First-principles data

According to PBE, SrMn2O3 [Cmmm] has an enthalpy of formation of -1.84 eV/atom.

At the PET-OMat-S (machine-learned potential) level, TiWCo4 [F-43m] shows a lowest q = 0 optical phonon frequency ν$_{opt}$ (minus sign if imaginary) of -82.48 cm⁻¹.

According to SCAN, fcc Ca [Fm-3m] (at 4 GPa) has a N(E) within ~0.2 eV of E$_F$ of 1.105 states/eV per atom, a Fermi-surface average of v$_F$ of 3.556 10⁵ m/s, an intraband plasma frequency ω$_p$ (isotropic average) of 3.780 eV and a direction-averaged resistivity scaling figure of merit (ρ$_{0λ}$) of 13.54 10⁻¹⁶ Ω m².

At the AM05 level, antiperovskite Ca$_3$PbO [#221] (+2% uniaxial deformation along [110]) shows an average volume per atom of 22.7 Å3/atom. In experiments on unstrained Ca3PbO (Pm-3m), the volume is 22.77 Å³/atom (diffraction).

At the LDA level, YScInN$_3$ [#156] shows a m$_e$* of 0.47 mₑ.

According to PBE, a sheet of Zr3S2Se4 has an electron affinity (EA) of 5.12 eV.

According to PBE, CaZnO2 [R-3m] has a m$_e$* of 0.32 mₑ.

According to rev-vdW-DF2, h-BN [P63/mmc] (+2.4% uniaxial strain along [11-20]) has an a-axis length of 2.517 Å, a unit-cell parameter c of 6.596 Å, a ρ of 2.245 g/cc, a nearest-neighbor distance averaged over all atoms of 1.451 Å, a shortest bond length from B to its first coordination sphere of 1.451 Å and a distance from boron to the furthest atom in its first coordination sphere of 1.471 Å. Experiment gives unstrained BN (hexagonal, P63/mmc) a density of 2.27 g/cm³ (ceramic, sintered). Experiment gives unstrained BN (hexagonal, graphite-type, P63/mmc) a = 2.504 Å.

According to SCAN, Ga4P3As [Cm] (+3% uniaxial strain along [010]) has a theoretical minimum direct band gap of 1.311 eV.

According to r²SCAN+rVV10, NbMoS$_4$ [#164] has a theoretical energy gap of 0.00 eV.

According to PBE, Ag5Hg [P3m1] has an a-axis length of 3.016 Å, a unit-cell parameter c of 28.61 Å, a ρ of 10.90 g/cc and a nearest-neighbor distance averaged over all atoms of 2.921 Å.

At the PBE level, MnCoPt [P3m1] shows an average volume per atom of 13.5 Å3/atom.

According to MACE-MPA-0+D3(BJ) (machine-learned potential), Mg3ZnSe4 [P3m1] has a K$_0$ of 53 GPa.

According to PBE, GaSb (gallium antimonide) has an average volume per atom of 30.4 Å3/atom.

According to SevenNet-0 (machine-learned potential), Si5GeP8 [Pm] (remark: without LO-TO splitting) has a maximum zone-center phonon frequency (no LO-TO splitting) of 468 cm⁻¹.

At the r2SCAN level, CoCuAg2 [P4/mmm] (remark: doubtful: it includes the strain energy of another functional's geometry) shows an enthalpy of formation of 0.30 eV/atom.

According to r2SCAN, ordered Sn$_{0.125}$Ge$_{0.625}$Si$_{0.25}$ [#156] (P3m1 site ordering, fraction of unlike pairs = 10%) has an energy relative to the P3m1 ordering with 20% unlike pairs of 0.107 meV atom⁻¹.

At the LDA level, Co$_3$LaB [#221] shows a ρ of 8.841 g/cc, a nearest-neighbor distance averaged over all atoms of 2.135 Å, an a-axis length of 3.943 Å and a mean distance between the cobalt site and the 2 closest atoms of 1.972 Å.

According to PBEsol+D3, K$_4$Na$_4$SiGe$_3$As$_8$ [#5] (remark: doubtful: the k-points may have missed a band edge, or a crossing of bands) has a m$_e$* of 0.15 mₑ.

According to PBEsol, MnFe$_2$Ni$_9$ [#65] (pressure: 6 GPa) has an average volume per atom of 10.4 Å3/atom.

According to PBEsol, ordered Ga$_{1.5}$Al$_{0.5}$O$_3$ [#8] (-1.6% (001) biaxial strain) has a distance from gallium to the furthest atom in its first coordination sphere of 2.068 Å and a strain perpendicular to the (001) plane of 1.065 %.

At the SevenNet-0 (machine-learned potential) level, ordered Sn$_{0.25}$Si$_{0.25}$Ge$_{0.5}$ [#6] (+1.5% (100) biaxial strain) shows an elastic strain energy of 2.191 meV atom⁻¹ and an average in-plane normal stress (+ tensile, − compressive) of 0.918 GPa.

At the PBE level, WC-type molybdenum phosphide (-2.4% (0001) biaxial strain) shows a N(E) within ~0.2 eV of E$_F$ of 0.360 states/eV per atom, a Fermi-surface average of v$_F$ of 6.654 10⁵ m/s, an elastic strain energy of 20.77 meV atom⁻¹ and an average in-plane normal stress (+ tensile, − compressive) of -9.538 GPa.

According to LAK, ScN (scandium mononitride) [#187] has an E − E$_{rocksalt}$ of 545.6 meV atom⁻¹.

According to SevenNet-0 (machine-learned potential), Au$_2$PbPAs [#38] has an enthalpy of formation of -0.08 eV/atom.

According to PET-OMat-S (machine-learned potential), 2H-cuprous aluminate [#194] has a lowest q = 0 optical phonon frequency ν$_{opt}$ (minus sign if imaginary) of 68.09 cm⁻¹.

At the PBE level, Zn$_4$SbB$_3$O$_{10}$ [#8] (+2% uniaxial deformation along [100]) shows a theoretical minimum direct band gap of 2.965 eV.

At the LDA level, MoReS$_4$ [#187] shows an average volume per atom of 16.5 Å3/atom.

At the PET-MAD-S 1.6 (machine-learned potential) level, AgCuS (silver copper sulfide) [#63] ((100)-plane biaxial strain: +2.25%, cell clamped out of plane) shows an elastic strain energy of 5.144 meV atom⁻¹ and an average in-plane normal stress (+ tensile, − compressive) of 1.849 GPa.

At the MACE-MPA-0 (machine-learned potential) level, RbAu$_3$O$_2$ [#164] (remark: without LO-TO splitting) shows a maximum zone-center phonon frequency (no LO-TO splitting) of 466 cm⁻¹.

At the PBE level, ZnTi$_2$P$_2$Cl$_2$ [#8] shows an enthalpy of formation of -0.86 eV/atom.

According to PBEsol, ordered Si$_{0.5}$Ge$_{2.5}$N$_4$ [#166] ([11$\bar{2}$0]–[1$\bar{1}$00] shear strain: +2.25%) has a nearest-neighbor distance averaged over all atoms of 1.913 Å, a shortest bond length from Si to its first coordination sphere of 1.915 Å and a distance from silicon to the furthest atom in its first coordination sphere of 1.929 Å.